Calculated properties

Compound  Case  measured  Functional  Remark  Ionization energy [eV]
TlGaSSe  two-dimensional crystal  -  PBEsol  doubtful  5.32
(10-10)-oriented hexagonal diamond Sn surface  8.0 Å slab, dangling bonds saturated with H  -  PBE  -  4.61
In4TeS3  two-dimensional crystal  -  PBEsol  doubtful  5.63
(0 0 1)-oriented rutile TiO2 surface  slab thickness = 5.9 Å  ionisation energy 7.57 eV (single crystal, (001) face, UPS work function plus XPS valence-band edge)  vdW-DF  -  6.79